According to HSE06 hybrid DFT, a random alloy of Ge0.943Pb0.057Te in R3m has a calculated VBM–CBM gap of 0.77 eV.

At the HSE06 hybrid DFT level, a random alloy of PbSe0.622S0.378 in Fm-3m shows a calculated VBM–CBM gap of 0.76 eV.

According to HSE06 hybrid DFT, a random alloy of BaZr0.2Si0.8(PO4)2 in C2/m has a calculated VBM–CBM gap of 6.31 eV.

According to HSE06 hybrid DFT, the random-alloy phase of BaSrZnWO6 in Fm-3m, cubic (remark: The cell didn't keep the structure that is given, since the atoms of one kind of site moved 0.11 Å together, so its values are those of a distorted form) has a calculated VBM–CBM gap of 4.54 eV. In experiments on undoped BaSrZnWO6 (Fm-3m), the band gap is 3.5 eV (powder, 295 K, diffuse reflectance).

At the HSE06 hybrid DFT level, the random-alloy phase of HgxMg1−xS (x = 0.745) in F-43m, cubic shows a calculated VBM–CBM gap of 1.21 eV.

At the r2SCAN meta-GGA level, L12 Zn3Mn shows a calculated VBM–CBM gap of 0.00 eV.

According to r2SCAN+rVV10, RuHg2KBr8 in P-1, triclinic has a calculated VBM–CBM gap of 0.48 eV.

At the HSE06 hybrid DFT level, a random alloy of LuV0.5Cr0.5O3 in Pnma shows a calculated VBM–CBM gap of 2.92 eV.

At the HSE06 hybrid DFT level, a random alloy of CaV0.75Mn0.25O3 in Pnma shows a calculated VBM–CBM gap of 1.99 eV.

At the HSE06 hybrid DFT level, the random-alloy phase of GaAlO3 in C2/m, monoclinic shows a calculated VBM–CBM gap of 5.16 eV. In the lab, GaAlO3 (alloy, R-3c) shows a band gap of 6.45 eV (film, XPS energy-loss onset).

At the HSE06 hybrid DFT level, the random-alloy phase of Y2Mo1.75Ti0.25O7 in I4_1/a, tetragonal shows a calculated VBM–CBM gap of 1.13 eV.

At the HSE06 hybrid DFT level, the random-alloy phase of BP1−xAsx (x = 0.754) in F-43m, cubic shows a calculated VBM–CBM gap of 1.83 eV.

At the r2SCAN meta-GGA level, Ni12Hf2P7 in P-6, hexagonal shows a calculated VBM–CBM gap of 0.00 eV.

At the r2SCAN meta-GGA level, RuTa2 in I4/mmm, tetragonal shows a calculated VBM–CBM gap of 0.00 eV.

According to HSE06 hybrid DFT, the random-alloy phase of AgIn(Se1−xSx)2 (x = 0.104) in I-42d, tetragonal has a calculated VBM–CBM gap of 0.99 eV.

According to r2SCAN meta-GGA, HP2-SiS2 in P21/c has a calculated VBM–CBM gap of 3.18 eV.

According to HSE06 hybrid DFT, the random-alloy phase of ZnSi(As1−xPx)2 (x = 0.8905) in I-42d, tetragonal has a calculated VBM–CBM gap of 1.92 eV.

According to r2SCAN+U, β-NiB4O7 has a calculated VBM–CBM gap of 3.62 eV.

According to HSE06 hybrid DFT, the random-alloy phase of MgTe1−xSex (x = 0.244) in F-43m, cubic has a calculated VBM–CBM gap of 3.14 eV.

According to HSE06 hybrid DFT, the random-alloy phase of HfxTi1−xS3 (x = 0.5) in P2_1/m, monoclinic has a calculated VBM–CBM gap of 1.47 eV.

At the r2SCAN meta-GGA level, V3AlO9 in C2/c, monoclinic shows a calculated VBM–CBM gap of 2.74 eV.

At the HSE06 hybrid DFT level, the random-alloy phase of Sc2S0.35Se2.65 in Fddd, orthorhombic shows a calculated VBM–CBM gap of 1.50 eV.

According to HSE06 hybrid DFT, the random-alloy phase of LaYxPd1−xO3 (x = 0.5) in Pnma, orthorhombic has a calculated VBM–CBM gap of 1.41 eV.

At the HSE06 hybrid DFT level, the random-alloy phase of Ba5V1.25Cr3.75O14 in C2/m, monoclinic (remark: The cell didn't keep the structure that is given, since the atoms of one kind of site moved 0.09 Å together, so its values are those of a distorted form) shows a calculated VBM–CBM gap of 2.21 eV.